Q: What does r²SCAN give for Sn substituting for In in HfAu2In [Fm-3m] (1 in 8)?
A: The unit cell dimension a is 6.744 Å, the average bond length at the dopant site (8 nearest neighbors) is 2.962 Å and the per-atom volume change ΔV/V_0 is 0.401 %.

Task: estimate the r²SCAN result for Sc2TiO5 [Cmc21].
Answer: unit cell dimension a 3.844 Å, lattice parameter b 10.14 Å and lattice constant c 10.24 Å

Q: What does r²SCAN give for Sc3Ni2In4 [P-6]?
A: The unit cell dimension a is 7.547 Å and the lattice constant c is 3.501 Å.

Task: estimate the r²SCAN result for Sn incorporated on the Al sublattice in ordered W₂.₅Mo₀.₅Al [No. 115] (1 in 8).
Answer: unit cell dimension a 4.995 Å, lattice constant c 4.967 Å, average bond length at the dopant site (12 nearest neighbors) 2.838 Å and per-atom volume change ΔV/V_0 1.109 %

Q: What does r²SCAN give for AuSnSb₂ (gold tin antimonide) [No. 122]?
A: The unit cell dimension a is 6.411 Å and the lattice constant c is 12.63 Å.

Task: estimate the r²SCAN result for LaIr₂Ge₂ (lanthanum iridium germanide) [No. 129].
Answer: unit cell dimension a 4.288 Å, lattice constant c 10.18 Å, mass density 11.86 g/cm^3, mean nearest-neighbour distance 2.650 Å and mean Ge–neighbor distance (4 nearest neighbors) 2.505 Å
In the lab, it shows a = 4.273, c = 10.134 Å (CaBe2Ge2 type).

Q: What does r²SCAN give for Mg incorporated on the Au sublattice in LaAuO₃ (lanthanum gold oxide) [No. 11] (1 in 6)?
A: The unit cell dimension a is 3.924 Å, the lattice parameter b is 6.575 Å, the lattice constant c is 6.254 Å, the average bond length at the dopant site (4 nearest neighbors) is 2.010 Å and the per-atom volume change ΔV/V_0 is -0.691 %.

Q: What does r2SCAN+D3(BJ) give for HfS₃ (hafnium sulfide) [No. 11]?
A: The unit cell dimension a is 5.087 Å, the lattice parameter b is 3.584 Å, the lattice constant c is 8.949 Å, the mass density is 5.636 g/cm^3, the mean nearest-neighbour distance is 2.321 Å and the ∠(a, c) of the conventional cell is 97.32 °.
In the lab, it shows a = 5.114, b = 3.608, c = 8.974 Å (monoclinic ZrSe3-type, powder XRD, on the paper's own axes) and a density of 5.7 g/cm³.

Q: What does r2SCAN+D3(BJ) give for NbS3-I [P-1]?
A: The unit cell dimension a is 4.983 Å, the lattice parameter b is 6.745 Å and the lattice constant c is 9.145 Å.
In the lab, NbS3 (P-1) shows a = 4.963, b = 6.73, c = 9.144 Å (single crystal, single-crystal X-ray diffraction, on the paper's own axes).

Q: What does GGA-PBEsol give for VHf2NbO8 [Cmm2]?
A: The unit cell dimension a is 6.676 Å, the lattice parameter b is 6.717 Å and the lattice constant c is 6.210 Å.

Task: estimate the r²SCAN result for Pt4PdS8 [R-3m].
Answer: unit cell dimension a 7.092 Å and lattice constant c 17.59 Å

Task: estimate the GGA-PBEsol result for Se incorporated on the Ga sublattice in GaN (gallium nitride) (1 in 18).
Answer: unit cell dimension a 3.200 Å, lattice constant c 5.233 Å, average bond length at the dopant site (4 nearest neighbors) 2.186 Å and per-atom volume change ΔV/V_0 2.092 %